Within DFT-HSE06, tetragonal CaCdSe$_{2}$ [P4/mmm, #123] (lattice parameters set to CaMgSe$_{2}$ values) (remark: doubtful) is found to have a theoretical band-gap energy of 0.4 eV. CuAu-I ordered InGaAs$_{2}$ [P$\bar{4}$m2, #115] was studied in PET-OMat-S+D3(BJ) (machine-learned potential) (remark: without LO-TO splitting), where its maximum zone-center phonon frequency (no LO-TO splitting) equals 239 1/cm. orthorhombic InAlPSb [P222$_{1}$, #17] was studied in PET-OMAD-S (machine-learned potential) (remark: without LO-TO splitting), where its maximum zone-center phonon frequency (no LO-TO splitting) equals 372 1/cm. Within DFT-HSE06, hexagonal TlCoCl$_{3}$ [P6$_{3}$/mmc, #194] (-0.8% equibiaxial strain in (10$\bar{1}$0)) is found to have a maximum spin magnetic moment on a single atom of 2.703 μ_B, a ΔE vs. the undeformed cell of 0.465 meV atom⁻¹ and a mean in-plane stress (negative in compression) of -0.372 GPa. tetragonal MgAu$_{2}$Zn [P4/mmm, #123] was studied in r2SCAN+SOC, where its density of states N(E) averaged over approximately E$_{F}$ ± 0.2 eV equals 0.246 states/eV per atom. CuAu-type NbIr was studied in vdW-DF3-opt1, where its volume per atom equals 16 Å3/atom. When it is measured, the volume is 15.65 Å³/atom (diffraction). Within MACE-MPA-0 (machine-learned potential), cubic AgNi$_{4}$Sn [F$\bar{4}$3m, #216] (lattice parameters set to AgCu$_{4}$Sn values) is found to have a minimum optical phonon frequency ω$_{min}$ at the Γ point (imaginary modes negative) of 43.96 1/cm. trigonal MgHgZnSe$_{3}$ [P3m1, #156] was studied in DFT-r2SCAN, where its theoretical band-gap energy equals 0.7 eV. rhombohedral AlB$_{3}$N$_{3}$As [R3m, #160] was studied in PET-OMAD-S (machine-learned potential), where its elastic stiffness constant C$_{11}$ equals 217.1 GPa, its elastic stiffness constant C$_{12}$ equals 252.6 GPa, its elastic stiffness constant C$_{13}$ equals 116.6 GPa, its elastic stiffness constant C$_{33}$ equals 514.9 GPa and its elastic stiffness constant C$_{44}$ equals 84.35 GPa. Within DFT-r2SCAN, tetragonal ScRu$_{2}$P$_{2}$ [I4/mmm, #139] is found to have a ρ$_{0λ}$ along c of 11.38 10⁻¹⁶ Ω m². Within SOGGA11, epsilon-Fe2N-type V$_{2}$C is found to have a minimum optical phonon frequency ω$_{min}$ at the Γ point (imaginary modes negative) of 180.9 1/cm. rhombohedral Zn$_{3}$MoO$_{6}$ [R3, #146] (-1% equibiaxial strain in (0001)) was studied in DFT-r2SCAN (remark: without LO-TO splitting), where its maximum zone-center phonon frequency (no LO-TO splitting) equals 802 1/cm. monoclinic Ag$_{2}$SiTe$_{3}$ [C2/c, #15] was studied in DFT-HSE06, where its volume per atom equals 32 Å3/atom. tetragonal Ru$_{2}$Co$_{2}$PtNi [P4/mmm, #123] was studied in HSEsol, where its volume per atom equals 13 Å3/atom. monoclinic SnWMoS$_{6}$ [Cm, #8] (-1% uniaxial deformation along [010]) was studied in DD-PBE0, where its theoretical minimum direct band gap equals 0.756 eV. Within PET-MAD-S 1.6 (machine-learned potential), tetragonal Sr$_{2}$OPo [P4/nmm, #129] is found to have an elastic stiffness constant C$_{44}$ of 14.04 GPa, a ν$_{VRH}$ of 0.302, a longitudinal sound velocity v$_{l}$ (polycrystalline) of 3.576 km s⁻¹, a speed of sound (shear waves, polycrystal) of 1.903 km s⁻¹ and a Θ$_{D}$ (elastic) of 208.9 K. Within DFT-PBEsol, L12 TiPd3 [Pm-3m] (+1.5% biaxial strain in the (111) plane) is found to have an average v$_{F}$ of 2.019 10⁵ m/s, a ΔE vs. the undeformed cell of 8.088 meV atom⁻¹ and a mean in-plane stress (negative in compression) of 5.761 GPa. Within DFT-r2SCAN, Sc2Tl2SSe3 [P3m1] is found to have a volume per atom of 25 Å3/atom. Within PET-OMat-S (machine-learned potential), cubic IrGe$_{2}$ [Fm$\bar{3}$m, #225] is found to have a minimum optical phonon frequency ω$_{min}$ at the Γ point (imaginary modes negative) of 157.5 1/cm. Within BEEF-vdW, rhombohedral MgSc$_{2}$SiO$_{6}$ [R$\bar{3}$, #148] is found to have a ΔH$_{f}$ of -3.1 eV per atom. Within BEEF-vdW, rhombohedral Au$_{3}$TaS$_{3}$Te [R3m, #160] (remark: without LO-TO splitting) is found to have a maximum zone-center phonon frequency (no LO-TO splitting) of 371 1/cm. monoclinic Sr$_{2}$GeO$_{4}$ [P2$_{1}$/c, #14] was studied in r2SCAN+D3(BJ), where its volume per atom equals 15 Å3/atom. TaTiHf4Si4 [P4/m] was studied in PET-OMat-S (machine-learned potential), where its elastic stiffness constant C$_{44}$ equals 121.9 GPa, its maximum zone-centre phonon frequency ω$_{max}$ of the modelled cell equals 438.8 1/cm, its ν$_{VRH}$ equals 0.241, its longitudinal sound velocity v$_{l}$ (polycrystalline) equals 5.341 km s⁻¹, its speed of sound (shear waves, polycrystal) equals 3.120 km s⁻¹ and its Θ$_{D}$ (elastic) equals 398.6 K. rhombohedral Pb$_{2}$Si$_{3}$ [R$\bar{3}$m, #166] was studied in DFT (LDA), where its ΔH$_{f}$ equals 0.3 eV per atom.